Crystal & Space group & System & Theory & Remark & Result & lab value \\
\hline
BaSrZrTiO$_6$ & Pmm2 & - & rigid-ion Morse (force field) & doubtful & K$_0$ 172 GPa & - \\
W2Se3Te & Cm & neutral W-on-Te antisite, 24-atom cell & rVV10 & - & calculated gap between the highest occupied and lowest unoccupied levels 0.000 eV & - \\
zinc-blende CdS & F$\bar{4}$3m & - & PET-OMAD-S (machine-learned potential) & - & volume per atom 24.7 Å3/atom & volume 24.81 Å³/atom (diffraction) \\
(100)-oriented SrCu$_2$O$_3$ surface & Cmmm & 7.8 Å film & DFT-PBEsol & - & electron affinity (EA) 4.27 eV & - \\
ordered SnS$_{0.5}$Se$_{1.5}$ & Cm & 2D form, 1 layer & PBE+D3(BJ) & doubtful & average electron effective mass 0.33 m0 & - \\
Mo2S3Se & P21/m & sheet, 2 layers & LAK & - & electron affinity (EA) 4.45 eV & - \\
(110)-oriented GdLi surface & Pm$\bar{3}$m & 5.2 Å film & DFT-PBEsol & - & E$_{vac}$ − E$_F$ 3.15 eV & - \\
(001)-oriented FeB-type TiSi surface & Pnma & 9.9 Å film & DFT-PBEsol & - & E$_{vac}$ − E$_F$ 4.14 eV & - \\
Pt2NiCu9 & P4/mmm & - & SevenNet-0 (machine-learned potential) & - & elastic stiffness c44 66.40 GPa & - \\
GaAs & I$\bar{4}$m2 & Ge replacing As, under +1% of biaxial strain in the (001) plane, 25% Ge & DFT-PBE & - & a-axis length 4.119 Å; ⟨d$_{NN}$⟩ (dopant site, 4-fold coordination) 2.493 Å & - \\
Ti$_4$AlGeC$_2$ & P$\bar{6}$m2 & Hg replacing Al, under -1.2% of biaxial strain in the (0001) plane (on the ordered crystal's own axes), 1 in 4 & DFT-PBE & - & density of states N(E) averaged over approximately E$_F$ ± 0.4 eV 0.420 states/eV per atom & - \\
(100)-oriented chalcostibite CuSbS$_2$ surface & Pnma & 6.0 Å film & DFT-PBEsol & - & calculated bandgap 0.25 eV & bulk CuSbS2 (Pnma): band gap 1.5 eV \\
CoAg & - & (11$\bar{2}$0)-oriented film, about 8 Å thick ({110} on the underlying cubic axes) & DFT-PBE & - & density of states N(E) averaged over approximately E$_F$ ± 0.2 eV 1.114 states/eV per atom; spin polarization around the Fermi energy -66.46 %; highest spin moment of any atom 1.869 Bohr magnetons & - \\
Ti2AgIn & P4mm & (110) surface, 4.6 Å film & optB88-vdW & doubtful: it includes the strain energy of another functional's geometry & surface energy per unit area 1.22 J/m2 & - \\
PtNiAl2 & P21 & - & DFT-PBEsol & - & formation energy from the elements -0.85 eV atom⁻¹ & - \\
Mn2Pt3Ni3 & P4mm & neutral Ni-on-Mn antisite (next to 8 Ni and 4 Pt), 32-atom cell & DFT-PBEsol & - & average nearest-neighbor outward relaxation at the defect site -0.018 Å; largest displacement of a host atom 0.025 Å & - \\